Neutral interstitial oxygen in BaSrNCl in R3m, #160 (supercell of 28 atoms) was studied in hybrid DFT (HSE06), where its calculated largest energy gap near the Fermi level equals 2.465 eV and its calculated E_LUMO − E_HOMO equals 2.465 eV.

AgSeF5 in Cc, #9 was studied in r2SCAN0, where its calculated largest energy gap near the Fermi level equals 6.724 eV and its calculated E_LUMO − E_HOMO equals 6.724 eV.

Within DFT (r2SCAN), S substituting for Br in BeCu2Br4 in I-42m (1 in 20) is found to have a calculated largest energy gap near the Fermi level of 2.312 eV and a calculated E_LUMO − E_HOMO of 0.000 eV.

Within hybrid DFT (HSE06), Ge substituting for As in CaMgAsO4F in C2/c (1 in 4) is found to have a calculated largest energy gap near the Fermi level of 3.810 eV, a calculated E_LUMO − E_HOMO of 2.396 eV, a total magnetization of the cell of 1 μB and a highest spin magnetic moment among all atomic sites of 0.451 μB.

Within hybrid DFT (HSE06), V4O9Br in Cm, #8 (middle one of the dopant pairs) is found to have a calculated largest energy gap near the Fermi level of 0.825 eV, a calculated E_LUMO − E_HOMO of 0.393 eV, a total magnetization of the cell of 2 μB and a highest spin magnetic moment among all atomic sites of 0.773 μB.

Germanium-site bismuth in Ni2GeO4 in I4_1/amd, #141 (1 in every 4 substituted) was studied in hybrid DFT (HSE06), where its calculated largest energy gap near the Fermi level equals 0.973 eV, its calculated E_LUMO − E_HOMO equals 0.542 eV, its total magnetization of the cell equals 15.01 μB and its highest spin magnetic moment among all atomic sites equals 1.698 μB.

tetragonal SiS2 in I-42d, #122 was studied in r2SCAN0, where its calculated largest energy gap near the Fermi level equals 5.130 eV and its calculated E_LUMO − E_HOMO equals 5.130 eV.

Within PBEsol+SOC, Mg2ScTaO6 in R3, #146 is found to have a calculated largest energy gap near the Fermi level of 4.226 eV and a calculated E_LUMO − E_HOMO of 4.226 eV.

Within HISS, a neutral sulfur monovacancy (next to 1 Mo and 2 Nb) in a sheet of VMoNbS6 (supercell of 27 atoms) is found to have a calculated largest energy gap near the Fermi level of 0.694 eV and a calculated E_LUMO − E_HOMO of 0.438 eV.

Within hybrid DFT (HSE06), a neutral silicon antisite on the germanium site (site 1 of 7) in SnGe7Si4 in Pm, #6 (supercell of 24 atoms) is found to have a calculated largest energy gap near the Fermi level of 0.686 eV and a calculated E_LUMO − E_HOMO of 0.686 eV.

A neutral tellurium monovacancy (6-fold site) in Te2Se in R3m, #160 (supercell of 48 atoms) was studied in HSE06+D3(BJ), where its calculated largest energy gap near the Fermi level equals 1.022 eV and its calculated E_LUMO − E_HOMO equals 1.022 eV.

Within MN12-SX, a neutral tellurium monovacancy (site 1 of 6) in Cd3Hg2ZnTe6 in P1, #1 (supercell of 36 atoms) is found to have a calculated largest energy gap near the Fermi level of 1.499 eV and a calculated E_LUMO − E_HOMO of 1.499 eV.

Within hybrid DFT (HSE06), HfSn2GeO8 in Cm is found to have a calculated largest energy gap near the Fermi level of 4.229 eV and a calculated E_LUMO − E_HOMO of 4.229 eV.

Within DFT (LDA), a neutral arsenic antisite on the chlorine site in Sr2AsCl in R-3m, #166 (supercell of 28 atoms) is found to have a calculated largest energy gap near the Fermi level of 1.284 eV and a calculated E_LUMO − E_HOMO of 0.000 eV.

chalcopyrite AgInS2 in I-42d was studied in DSH, where its calculated largest energy gap near the Fermi level equals 2.036 eV and its calculated E_LUMO − E_HOMO equals 2.036 eV. As measured, it has a band gap of 1.9 eV (chalcopyrite, 298 K, low-temperature form).

Co3Se4O10Cl2 in C2/m, #12 was studied in hybrid DFT (HSE06), where its calculated largest energy gap near the Fermi level equals 3.911 eV, its calculated E_LUMO − E_HOMO equals 3.911 eV and its highest spin magnetic moment among all atomic sites equals 2.728 μB.

A neutral oxygen monovacancy (next to 1 Al and 2 Ga) in In2GaAlO6 in P1, #1 (supercell of 30 atoms) was studied in HSE06@PBE, where its calculated largest energy gap near the Fermi level equals 2.900 eV and its calculated E_LUMO − E_HOMO equals 2.900 eV.

Within CAM-B3LYP, MgLa2SiO6 in R-3, #148 is found to have a calculated largest energy gap near the Fermi level of 8.758 eV and a calculated E_LUMO − E_HOMO of 8.758 eV.

Within hybrid DFT (HSE06), titanium-site lithium in TiS3 in P2_1/m, #11 (1 in every 8 substituted) is found to have a calculated largest energy gap near the Fermi level of 0.526 eV and a calculated E_LUMO − E_HOMO of 0.000 eV. Experimentally, TiS3 (P21/m) has an optical gap of 1.07 eV (at an unstated temperature, from the photocurrent's spectrum, on interconnected ribbons).

Within hybrid DFT (HSE06), Co substituting for Cu in Cu3N in Pm-3m (1 in 24) is found to have a calculated largest energy gap near the Fermi level of 0.785 eV, a calculated E_LUMO − E_HOMO of 0.785 eV, a total magnetization of the cell of 2 μB and a highest spin magnetic moment among all atomic sites of 1.882 μB. Experimentally, undoped Cu3N (Pm-3m) has a band gap of 1.75 eV.

InGa6AlSb8 in P1 was studied in hybrid DFT (HSE06), where its calculated largest energy gap near the Fermi level equals 0.684 eV and its calculated E_LUMO − E_HOMO equals 0.684 eV.

Within hybrid DFT (HSE06), antimony-site tin (site 2 of 7) in Ga6Al2AsSb7 in Cm, #8 (7.14% Sn doping) is found to have a calculated largest energy gap near the Fermi level of 0.508 eV and a calculated E_LUMO − E_HOMO of 0.000 eV.

A neutral germanium self-interstitial in SrGeN2 in P2_1/c, #14 (supercell of 32 atoms) was studied in BEEF-vdW, where its calculated largest energy gap near the Fermi level equals 1.995 eV and its calculated E_LUMO − E_HOMO equals 1.995 eV.

Sulfur-site bromine (5-fold site) in BaLaAgS3 in Cmcm, #63 (1 in every 18 substituted) was studied in hybrid DFT (HSE06), where its calculated largest energy gap near the Fermi level equals 2.550 eV and its calculated E_LUMO − E_HOMO equals 0.000 eV.

Within hybrid DFT (HSE06), a sheet of ZnIn2S4 (remark: doubtful) is found to have a calculated largest energy gap near the Fermi level of 0.317 eV.

Within hybrid DFT (HSE06), silicon-site tin in K2NiF4-type Ca2SiO4 (1 in every 9 substituted) is found to have a calculated largest energy gap near the Fermi level of 6.115 eV and a calculated E_LUMO − E_HOMO of 6.115 eV.

Within hybrid DFT (HSE06), HgTl2SnI4 in C2/m is found to have a calculated largest energy gap near the Fermi level of 2.081 eV and a calculated E_LUMO − E_HOMO of 2.081 eV.

Within RS-DDH, a neutral antimony antisite on the arsenic site (site 2 of 3) in Ga6As5Sb in Pmm2, #25 (supercell of 24 atoms) is found to have a calculated largest energy gap near the Fermi level of 0.714 eV and a calculated E_LUMO − E_HOMO of 0.714 eV.

Within DFT (r2SCAN), a neutral H interstitial in Ba2MnS3 in Pnma (48-atom cell) (remark: not the ground state) is found to have a calculated largest energy gap near the Fermi level of 1.703 eV and a calculated E_LUMO − E_HOMO of 0.000 eV.

A neutral oxygen self-interstitial in KTaO3 in Pm-3m, #221 (supercell of 40 atoms) was studied in DFT (r2SCAN), where its calculated largest energy gap near the Fermi level equals 2.224 eV and its calculated E_LUMO − E_HOMO equals 2.224 eV. Experiment gives undoped KTaO3 (perovskite, Pm-3m) a band gap of 3.5 eV (approximate).

Within hybrid DFT (HSE06), a neutral selenium antisite on the tin site in Pb3SnSSe3 in P1, #1 (supercell of 32 atoms) (remark: doubtful: the cells may differ in a second way, such as a distortion that only some of them made, so their differences needn't come from the stated change) is found to have a calculated largest energy gap near the Fermi level of 0.752 eV and a calculated E_LUMO − E_HOMO of 0.752 eV.

La3BiO6 in R-3, #148 was studied in hybrid DFT (HSE06), where its calculated largest energy gap near the Fermi level equals 3.852 eV and its calculated E_LUMO − E_HOMO equals 3.852 eV.